Computed values

We ran PBEsol+D3 on SnGeSi2O8 (P321) (P321 order with 100% unlike pairs) and found that its conduction-band effective mass is 0.61 m0.
When Cd4SSe2Te (Cm) (-3% uniaxial strain along [010]) is calculated with DFT-PBE (remark: doubtful: the gap is so narrow that the bands may be inverted), the directional harmonic mean hole mass ⟨1/mh*⟩⁻¹ is 0.129 m0.
When NiAs-type NiTe (P63/mmc) is calculated with DFT-PBEsol (remark: without LO-TO splitting), the highest-frequency Γ mode without LO–TO splitting is 216 cm^-1.
When ordered Ge₀.₂₅Si₀.₇₅ (No. 160) ((0001)-plane biaxial strain: +4.5%, cell clamped out of plane) is calculated with DFT-PBE, the softest optical mode frequency at q = 0 (negative if unstable) is 97.36 cm^-1.
When SiZrO4 (Cmmm) is calculated with rigid-ion Morse (force field) (remark: doubtful: it relaxed to a cell whose proportions differ from the given one's by over 8%), the softest optical mode frequency at q = 0 (negative if unstable) is -265.5 cm^-1.
We ran DFT (r2SCAN) on L12 Pt3Zn (Pm-3m) and found that its density of states N(E) averaged over approximately EF ± 0.2 eV is 0.909 states/eV per atom.
We ran DFT-PBEsol on wurtzite GaSb (No. 186) (remark: without LO-TO splitting) and found that its highest-frequency Γ mode without LO–TO splitting is 221 cm^-1. As measured, GaSb (F-43m) has a highest zone-centre phonon of 226 cm⁻¹ (by Raman scattering, on a bulk sample).
We ran rVV10 on simple cubic Ge (Pm-3m) and found that its density of states N(E) averaged over approximately EF ± 0.2 eV is 0.497 states/eV per atom, its ⟨vF⟩ is 13.75 10⁵ m/s, its Hill shear modulus is 25.09 GPa, its aggregate Young's modulus Y (VRH) is 66.57 GPa, its C11 is 134.9 GPa and its C12 is 28.50 GPa. In experiments on Ge (Fd-3m), the shear modulus is 55.3 GPa and the Young's modulus is 131.6 GPa (isotropic aggregate from single-crystal data).
When HfGeSi4N8 (F-43m) is calculated with GFN1-xTB (tight binding) (remark: without LO-TO splitting), the highest-frequency Γ mode without LO–TO splitting is 868 cm^-1.
We ran MACE-MPA-0 (machine-learned potential) on tetragonal perovskite SrRuO₃ (No. 140) (under biaxial strain of +2% in the (001) plane) and found that its V/N is 12.8 Å3/atom. Experimentally, unstrained SrRuO3 (Pnma) has a volume of 12.08 Å³/atom (diffraction).
We ran DFT-PBEsol on In4 N3 Sb1 (No. 25) (using the In₄N₃As cell parameters) and found that its calculated energy gap is 0.00 eV.
When Cd3 Mg3 Se1 Te5 (No. 156) ([112̄0], [11̄00] shear strain component = +3%) is calculated with PBEsol+D3(BJ), the directional harmonic mean hole mass ⟨1/mh*⟩⁻¹ is 0.281 m0.
We ran DFT (LDA) on Ge1 Sb2 Te4 (No. 166) and found that its density of states N(E) averaged over approximately EF ± 0.2 eV is 0.340 states/eV per atom.
When Eu2Pd2In (C2/c) is calculated with PBE+U, the net magnetic moment μ is 2.86 μB/atom.
When rutile CrO2 (P42/mnm) (-1.6% biaxial strain in the (110) plane) is calculated with DFT-PBE, the density of states N(E) averaged over approximately EF ± 0.2 eV is 0.222 states/eV per atom, the spin polarisation of the electronic states near the Fermi level is 100 % and the highest spin moment of any atom is 2.240 μB.
We ran DFT-PBEsol on O5 Ta2 (No. 65) ((100)-plane biaxial strain: +2%, cell clamped out of plane) (remark: doubtful) and found that its conduction-band effective mass is 0.43 m0.
When La2 Ni1 O10 Ti3 (No. 119) (under biaxial strain of +1.5% in the (110) plane) is calculated with DFT-PBEsol, the V/N is 11.8 Å3/atom.
When Pb3 S1 Se2 (No. 164) is calculated with DFT-PBE, the V/N is 28.9 Å3/atom.
When Cd2 Hg1 Mg2 Te6 Zn1 (No. 5) (under biaxial strain of -1% in the (100) plane) is calculated with PBE+D3(BJ), the conduction-band effective mass is 0.07 m0.
When Hf1 O6 Pb2 Ru1 (No. 123) (pressurized to 5 GPa) is calculated with DFT-PBEsol, the density of states N(E) averaged over approximately EF ± 0.2 eV is 0.366 states/eV per atom, the spin polarisation of the electronic states near the Fermi level is 5.15 % and the highest spin moment of any atom is 0.839 μB.
We ran PBE+D3(BJ) on Pt1 S1 Se1 (No. 12) (under biaxial strain of -1.6% in the (001) plane) and found that its cell parameter a is 11.21 Å, its unit-cell edge length b is 3.616 Å, its lattice parameter c is 6.391 Å, its density is 9.446 g/cm^3, its average nearest-neighbor distance ⟨dNN⟩ is 2.430 Å and its shortest Se nearest-neighbour distance is 2.492 Å.
We ran DFT (r2SCAN) on rock-salt ZrN (No. 225) (uniaxial [001] strain of +1%) and found that its density of states at the Fermi level is 0.329 states/eV per atom, its ⟨vF⟩ is 10.35 10⁵ m/s, its strain energy is 1.825 meV atom⁻¹ and its axial stress under uniaxial loading (tensile positive) is 4.817 GPa.
When Mo1 Se4 Ta1 (No. 187) (under biaxial strain of -1.2% in the (0001) plane) is calculated with DFT (LDA), the V/N is 19.7 Å3/atom.
We ran DFT-PBEsol on FeCoPtNi (Pmmm) and found that its net magnetic moment μ is 1.38 μB/atom. Experiment gives Fe0.25Co0.25Ni0.25Pt0.25 (alloy, Fm-3m) a saturation moment per atom of 1.456 μB (50 K, isothermal magnetization curve).
We ran DFT-PBEsol on ordered Hf₀.₅Ti₀.₅VO₄ (No. 35) and found that its formation energy per atom is -2.88 eV per atom.
When Fe2PdPt3Ni2 (Pmmm) is calculated with rVV10, the density of states N(E) averaged over approximately EF ± 0.2 eV is 0.910 states/eV per atom, the spin polarisation of the electronic states near the Fermi level is -57.71 % and the highest spin moment of any atom is 3.050 μB.
When a freestanding sheet of Mg1 O3 Sn2 (+4% uniaxial strain along the shortest lattice vector) is calculated with DFT (r2SCAN), the strain energy is 15.23 meV atom⁻¹ and the 2D uniaxial stress σ (positive in tension) is 3.382 N/m.
When rhombohedral BiFeO3 (R3c) (-0.75% biaxial strain in the (0001) plane) is calculated with SevenNet-0 (machine-learned potential), the V/N is 12.8 Å3/atom. As measured, unstrained BiFeO3 (R3c) has a volume of 12.36 Å³/atom (296 K, diffraction).
When Mn1 O6 Sr2 Ti1 (No. 123) (uniaxial [100] strain of +2%) is calculated with DFT-PBE (remark: not the ground state), the net magnetic moment μ is 0.30 μB/atom.
When ordered Zr₀.₅Ti₀.₅N (No. 187) is calculated with DFT-PBE, the formation energy per atom is -1.62 eV per atom.
When ordered Ge₀.₅Si₀.₅O₂ (No. 109) (uniaxial [110] strain of -1%) is calculated with revPBE+D3(BJ), the conduction-band effective mass is 0.34 m0.
When Al4Te2SeS (P3m1) is calculated with HSE06@PBE, the calculated smallest direct gap is 1.915 eV.